Simulation summary

Calculations on TaSTe (P-6m2, No. 187) (on the lattice of ReSTe) with r²SCAN+rVV10 yield an average DOS within approximately ±0.2 eV of the Fermi level of 0.939 states/eV per atom.
Measurements on SrRuO3 (Pnma) find an ordered moment of 1.4 μB (for Ru, at a low temperature, by neutron diffraction, on a powder). With PBEsol, we obtain for tetragonal monostrontium ruthenate (I4/mcm, No. 140) (+1.2% uniaxial strain along [100]) an average DOS within approximately ±0.2 eV of the Fermi level of 0.561 states/eV per atom, a spin polarisation near the Fermi level of -19.88 %, a highest spin moment of any atom of 1.081 μB, an elastic strain energy of 0.938 meV atom⁻¹ and a tension-positive uniaxial stress of 2.221 GPa.
With LDA, we obtain for RuWTa2 (P4/mmm, No. 123) (-3% uniaxial strain along [110]) an average DOS within approximately ±0.2 eV of the Fermi level of 0.442 states/eV per atom.
Calculations on Cd3Ni4Si3 (Pm, No. 6) with PBEsol yield an average DOS within approximately ±0.2 eV of the Fermi level of 0.283 states/eV per atom.
With PBEsol, we obtain for hexagonal vanadium diboride an average DOS within approximately ±0.2 eV of the Fermi level of 0.394 states/eV per atom and a ⟨vF⟩ of 5.032 10⁵ m/s.
With PBEsol, we obtain for ordered Hf0.25Ti0.75Si (Pm, No. 6) an average DOS within approximately ±0.2 eV of the Fermi level of 0.288 states/eV per atom.
With PBE+rVV10L, we obtain for hexagonal close-packed titanium an average DOS within approximately ±0.2 eV of the Fermi level of 1.089 states/eV per atom and a structural energy difference ΔE relative to the bcc phase of -108.0 meV atom⁻¹.
With rVV10, we obtain for SnZrSe2Te2 (P2/m, No. 10) an average DOS within approximately ±0.2 eV of the Fermi level of 0.389 states/eV per atom.
Calculations on rock-salt zirconium(II) oxide with r2SCAN (remark: doubtful) yield an average DOS within approximately ±0.2 eV of the Fermi level of 0.419 states/eV per atom.
With r2SCAN, we obtain for a sheet of NbW2S3Se3 an average DOS within approximately ±0.2 eV of the Fermi level of 0.365 states/eV per atom.
When Ni0.5Pt0.5 (alloy, Fm-3m) is measured, the ordered moment is 0.28 μB (for Ni, magnetic diffuse neutron scattering). Calculations on PtNi (P-6m2, No. 187) with PBEsol yield an average DOS within approximately ±0.2 eV of the Fermi level of 1.713 states/eV per atom, a ⟨vF⟩ of 2.545 10⁵ m/s, a spin polarisation near the Fermi level of -73.96 % and a highest spin moment of any atom of 0.785 μB.
With rSCAN, we obtain for rutile chromium(IV) oxide an average DOS within approximately ±0.2 eV of the Fermi level of 0.171 states/eV per atom, a spin polarisation near the Fermi level of 100 % and a highest spin moment of any atom of 2.263 μB.